Within SevenNet-0 (machine-learned potential), Co2Ir2NiAg in Amm2 is found to have an atomic volume of 13.5 Å³/atom.
Within HSE06, CsBiSSe in No. 160 ((0001) plane strained biaxially by -0.8%) is found to have an atomic volume of 31.9 Å³/atom.
Within PBEsol, MgMnCu4Zn2 in No. 123 is found to have a total magnetic moment per atom of 0.00 μB/atom.
Within PBEsol, Ru4Zn3Sn in No. 139 is found to have an average DOS within approximately ±0.2 eV of the Fermi level of 1.380 states/eV per atom.
BaCrO4 in No. 88 (at 2.5 GPa) was studied in B1WC, where its calculated minimum direct band gap equals 4.108 eV. Measurements on BaCrO4 (Pnma) at ambient pressure find an optical gap of 2.63 eV (at an unstated temperature).
Within HSE06, U2Ir2In in No. 127 is found to have a total magnetic moment per atom of 0.82 μB/atom.
Within SevenNet-l3i5 (machine-learned potential), Mo2WCo5Ni4 in No. 25 is found to have an atomic volume of 11.8 Å³/atom.
Within HSE06, Mo2CrRuN4 in No. 156 (ordered P3m1 structure with 4% unlike-atom pairs) (remark: doubtful: it includes the strain energy of another functional's geometry) is found to have a relative energy vs. the P-3m1 ordering with 18% heteroatomic pairs of 45.00 meV atom⁻¹.
ScSF in Pmmn was studied in rev-vdW-DF2, where its atomic volume equals 18.6 Å³/atom.
Within r2SCAN+rVV10, C7H8Se in No. 4 is found to have a calculated minimum direct band gap of 3.295 eV.
YNaPb2S4 in No. 10 was studied in r2SCAN (remark: doubtful), where its average electron effective mass equals 0.72 m_e.
Within LDA, NaAlSiO4 in No. 82 (ordered I-4 structure with 100% unlike-atom pairs) is found to have a calculated bandgap energy of 4.75 eV.